crystal & system & theory & atomic volume [A^3/atom] & experimental value \\
\hline
pyrolusite (manganese dioxide) & (100)-plane biaxial strain: -0.5% & MACE-MPA-0 (machine-learned potential) & 10 & unstrained MnO2 (P42/mnm): volume 9.24 Å³/atom (diffraction) \\